Compound & Space group & System & Theory & Result & lab value \\
\hline
FeSb$_2$ & I4/mcm & - & DFT (r2SCAN) & magnetization M 0.88 μB per atom & - \\
CaTi$_4$Ge$_3$O$_{12}$ & R-3 & - & DFT (r2SCAN) & density 4.07 g/cm3; crystal binding energy relative to isolated atoms 5.99 eV atom⁻¹ & - \\
YClF2 & Cmcm & (010) surface & r2SCAN+rVV10 & ionisation energy I at the semilocal level 8.62 eV; χ (semilocal DFT) 2.92 eV & - \\
MgZnMo$_4$O$_8$ & F-43m & - & r2SCAN+U & modulus of rigidity 42 GPa; E 117 GPa & - \\
ZrSiSb & Pnma & - & DFT (r2SCAN) & density 6.48 g/cm3; energy above the convex hull of competing phases 59 meV atom⁻¹; crystal binding energy relative to isolated atoms 4.90 eV atom⁻¹; density of states at the Fermi energy 0.37 per eV per atom & - \\
CaAu$_3$Ta$_9$Nb$_2$O$_{30}$ & R3 & - & DFT (r2SCAN) & magnetization M 0.00 μB per atom & - \\
Sn$_2$GeO$_6$ & P2$_1$/c & - & hybrid DFT (HSE06) & calculated direct gap E$_g$^dir 3.02 eV; calculated band gap including spin-orbit coupling 3.03 eV; density 6.78 g/cm3; energy above the convex hull of competing phases 34 meV atom⁻¹ & - \\
Ru$_7$RhB$_{16}$ & Imm2 & - & DFT (r2SCAN) & density 7.57 g/cm3; energy above the convex hull of competing phases 26 meV atom⁻¹; crystal binding energy relative to isolated atoms 6.47 eV atom⁻¹; density of states at the Fermi energy 0.25 per eV per atom & - \\
Ta$_4$Re$_3$Pd (312) & P4/mmm & - & DFT (r2SCAN) & surface energy σ 3.07 J/m^2 & - \\
NbMoSi$_4$ & P4/mmm & - & r2SCAN+rVV10 & atomic volume 13.9 Å³ per atom & - \\
CuFeS$_2$ & P-4m2 & - & hybrid DFT (HSE06) & calculated direct gap E$_g$^dir 1.64 eV & CuFeS2 (I-42d): smallest direct gap 0.76 eV (film, spectroscopic ellipsometry) \\
LiGaSe$_2$ & P4$_1$2$_1$2 & - & r2SCAN+rVV10, without spin-orbit coupling, averaged at 300 K, over all directions & average hole effective mass 0.93 m_e & - \\